Calculated properties

## MgZn₂S₂Se (space group Imm2, no. 44)
HSE06 results
computed band gap: 3.24 eV

## kesterite Cu₂CdSnS₄
HISS results
computed band gap: 1.43 eV
experiment: Cu2CdSnS4 (I-42m): band gap 1.38 eV